Within DFT-HSE06, GaTaO₄ (gallium tantalate) in Cmmm (+1% [010] uniaxial strain) is found to have a theoretical E_gap of 3.66 eV. When unstrained GaTaO4 (P2/c) is measured, the band gap is 4.61 eV (powder, diffuse reflectance).
Within DD-PBE0, half-Heusler TaIrGe is found to have a theoretical E_gap of 1.22 eV. Experimentally, TaIrGe (F-43m) has a band gap of 1.64 eV (cubic half-Heusler (LiAlSi-type), ceramic, 300 K, UV-vis diffuse reflectance).
In₅AlN₆ in Cmmm was studied in DFT-r2SCAN, where its theoretical E_gap equals 0.75 eV.
Within DFT-r2SCAN, Hf2ZrGeO8 in C222 is found to have a theoretical E_gap of 4.56 eV.
Within DFT (LDA), SrCaAlTaO₆ in F-43m is found to have a theoretical E_gap of 3.54 eV.
Within CAM-B3LYP, ordered Cd₀.₂Hg₀.₄Zn₀.₄Se in I-4m2 ((001) in-plane biaxial strain of +2%, no out-of-plane cell relaxation) is found to have a theoretical E_gap of 3.10 eV.
Within TPSS, Ba₂CaSnS₄ in P2/m is found to have a theoretical E_gap of 1.57 eV.
ordered Al₀.₅Ga₀.₅SbO₄ in P2 (+0.5% (001) biaxial strain) was studied in DD-r2SCANH, where its theoretical E_gap equals 4.85 eV.
Within DFT-HSE06, CdSb2 in I4122 (+1.5% biaxial strain in the (110) plane, other dimensions held) is found to have a theoretical E_gap of 0.28 eV.
wurtzite GeC in P63mc was studied in WC, where its theoretical E_gap equals 2.31 eV.
Within HISS, V₂MoTe₆ in C2/m (-2.25% [010] uniaxial strain) is found to have a theoretical E_gap of 0.00 eV.
Within WC, HfTe in P-6m2 (pressure: 4 GPa) is found to have a theoretical E_gap of 0.00 eV.
Mo₃Si₂ in P4/mbm (in the Nb₃Si₂ lattice) was studied in DFT-HSE06, where its theoretical E_gap equals 0.00 eV.
As₄S₃ (tetraarsenic trisulfide) in R-3m (pressure: 1.5 GPa) was studied in HSE06+D3(BJ), where its theoretical E_gap equals 0.00 eV.
Ru (ruthenium) in Pm-3n was studied in WC, where its theoretical E_gap equals 0.00 eV. When Ru (hexagonal, P63/mmc) is measured, the band gap is 0 eV (a metal, no gap).
Within AM05, KAgPbF₆ in P312 is found to have a theoretical E_gap of 0.85 eV.
Within DFT-HSE06, IrPd₂NiGe₂ in P-4m2 is found to have a theoretical E_gap of 0.00 eV.
Within DFT-HSE06, ordered Ge₀.₇Si₀.₃ in R3m (+2.4% (11-20) biaxial strain) is found to have a theoretical E_gap of 0.66 eV.
LuCoPO in P4/nmm ((001) in-plane biaxial strain of +1.5%, no out-of-plane cell relaxation) was studied in DFT-r2SCAN, where its theoretical E_gap equals 0.00 eV.
Mg₂ScNbO₆ in R3 was studied in r2SCAN50, where its theoretical E_gap equals 8.86 eV.
Within DFT-PBEsol, SrLa₂TiO₆ in R-3 is found to have a theoretical E_gap of 3.13 eV.
Within HSE06+D3(BJ), Hf₃Se₅Te in P3m1 is found to have a theoretical E_gap of 0.00 eV.
Heusler Co₂FeSi (+2.25% (001) biaxial strain) was studied in DFT-r2SCAN, where its theoretical E_gap equals 0.00 eV.
Within DFT-HSE06, Mg₆Se₅O in P31m is found to have a theoretical E_gap of 3.04 eV.